DFT results

Crystal	Symmetry	Case	Functional	Remark	Result	expt.
Pb3GeSn2S2Se4	Amm2	-	SevenNet-0 (machine-learned potential)	-	highest zone-center phonon frequency of the computed cell 210.5 cm^-1	-
quaternary Heusler GaCoFeCr	F-43m	-	PBEsol	doubtful	min. optical phonon freq. at Γ (imag. as negative) 200.3 cm^-1	-
Al2In2As3Sb	R3m	+1% [1-100] uniaxial strain	PBEsol	-	cell volume per atom 27 Å³ per atom	-
Bi2Ge2O7	C2/m	-	PBEsol	-	E_form -1.5 eV atom⁻¹	-
ordered Zn0.75Cd0.25Se	Amm2	-	PBEsol	-	min. optical phonon freq. at Γ (imag. as negative) 17.32 cm^-1	-
NiCu2SiO4	P2/m	-	PBEsol+U	-	me* 0.61 m_e	-
Al3InNAs3	P3m1	-	r2SCAN+SOC	-	calculated energy band gap 0.0 eV	-
BaAuSi	P-6m2	-	rSCAN	-	cell volume per atom 27 Å³ per atom	-
ordered NbS0.75Se1.25	P3m1	-	r2SCAN+rVV10	-	calculated energy band gap 0.0 eV	-
Sn2TiSr3O9	P-3m1	-	r2SCAN+D3(BJ)-ATM	-	me* 1.27 m_e	-
In4Al3P6As	Cm	-	PBEsol	-	bulk elastic modulus 73 GPa	-
HfSiS4	I41/amd	-	PBEsol	-	bulk elastic modulus 94 GPa	-
TiK2Cl2I4	C2/m	-	r²SCAN	-	ρ 3.626 g/cm^3; average nearest-neighbour interatomic distance 2.741 Å; a-axis lattice constant 12.75 Å; lattice parameter b 8.067 Å; lattice parameter c 8.038 Å; angle between the a and c axes of the conventional cell 128.7 deg	-
seifertite (SiO2)	-	-	mBEEF	-	calculated minimum direct band gap 6.798 eV	SiO2 (P42/mnm): optical gap = 8.75 eV (single crystal, 290 K, optical absorption threshold)
Zn4TaZr	F-43m	-	r²SCAN	-	E_form -0.2 eV atom⁻¹	-
GaIn2Ru6Hf3	Immm	-	r2SCAN+SOC	-	E_form -0.5 eV atom⁻¹	-
GeSn2SiO8	Cmm2	-	PBEsol	-	E_form -2.0 eV atom⁻¹	-
CuAuK2S2	C2/m	-	PET-OMat-S+D3(BJ) (machine-learned potential)	without LO-TO splitting	ω_max(Γ) 392 cm^-1	-
SrNa2SiO4	I-42m	-	optB88-vdW	-	cell volume per atom 13 Å³ per atom	-
AuPdBa2P2	P-6m2	-	MACE-MPA-0 (machine-learned potential)	-	cell volume per atom 25 Å³ per atom	-
RaNa4P2	R-3m	-2% [1-100] uniaxial strain	HSE06	-	cell volume per atom 26 Å³ per atom	-
ordered MgSe0.5Te0.5	R-3m	-	PBEsol	-	min. optical phonon freq. at Γ (imag. as negative) 78.71 cm^-1; mean clamped-ion dielectric constant 7.940; n∞ (orientational average) 2.818	-
ordered W0.5Mo0.5Pt	P4/mmm	-	PBEsol	without LO-TO splitting	ω_max(Γ) 223 cm^-1	-
Sc4RhIn	P4/mmm	-	PBEsol	-	cell volume per atom 21 Å³ per atom	-
Zn7Se4S2Te	Cm	-	r²SCAN	-	calculated energy band gap 1.5 eV	-
Pd4S3O	I-42m	-	PET-OMAD-S (machine-learned potential)	-	bulk elastic modulus 112 GPa	-
CaBa2SbBr2Cl	P4/mmm	-	optB88-vdW	-	cell volume per atom 40 Å³ per atom	-
Pt3RhIr2Ti2	Fmmm	-	HSEsol	-	calculated energy band gap 0.0 eV	-
Sr4GeSeI2	P2/m	-	PBEsol	-	E_form -1.5 eV atom⁻¹	-
AlTaSeCl4	C2	-	r²SCAN	-	E_form -1.1 eV atom⁻¹	-
Ru7Mo	Fmm2	-	r²SCAN	-	electron-phonon mass enhancement parameter λ 0.500; electron mean free path at room temperature 6.889 nm	-
TiSiC2	P3m1	-	PBEsol	-	cell volume per atom 11 Å³ per atom	-